Simulation summary

CuO2F (space group C2221), at the lattice parameters of AuO2F by PBEsol+DMFT => largest lasting moment of a d shell in the paramagnet 0.048 μB, largest instantaneous moment of a d shell 0.896 μB
La2Pt8NiPd (space group P6/mmm), +2% biaxial strain in the (10-10) plane, other dimensions held by HSEsol => density of states within about 0.4 eV of the Fermi level 0.560 states/eV per atom
GeH2ClI (space group Pna21), at 8 GPa by r²SCAN => theoretical smallest direct gap 3.505 eV
OsCl4 (space group Cmmm), +2% (001) biaxial strain, out-of-plane dimension fixed by r2SCAN+D3(BJ) => largest spin moment on one atom 1.425 μB, energy relative to the unstrained cell 1.084 meV/atom, mean in-plane stress, positive in tension 0.595 GPa
CuAlO2 (space group Pna21) by r²SCAN (remark: doubtful) => hole mass (harmonic mean over directions) 6.121 m_e [expt.: CuAlO2 (delafossite 3R, R-3m): hole mass 0.6 m_e (single crystal, in the basal plane, 300 K, ARPES)]
PtMgF6 (space group P-31c) by SevenNet-0 (machine-learned potential) => lowest optical phonon at the zone centre (negative if imaginary) 70.83 cm⁻¹
BiAuRb2 (space group Cmcm) by WC (remark: doubtful) => hole mass (harmonic mean over directions) 1.813 m_e
AlB2-type NbB2 (space group P6/mmm) by AM05 => density of states within about 0.2 eV of the Fermi level 0.339 states/eV per atom, mean Fermi velocity 8.246 10⁵ m/s
C2H2N6O4 (space group P21/c), at 6 GPa by LDA => volume 8.4 Å³ per atom [expt.: C2H2N6O4 (P21/c) at ambient pressure: volume 11.47 Å³/atom (293 K, diffraction)]
Ti2RuNi2Si5 (space group P4/mmm) by PET-OMat-S (machine-learned potential) => bulk modulus 163 GPa
KSbF6 (space group Fm-3m) by PET-MAD-S 1.6+D3(BJ) (machine-learned potential) => volume 22.6 Å³ per atom
LaFI2 (space group R3m) by RPA@r2SCAN => energy of formation -2.74 eV per atom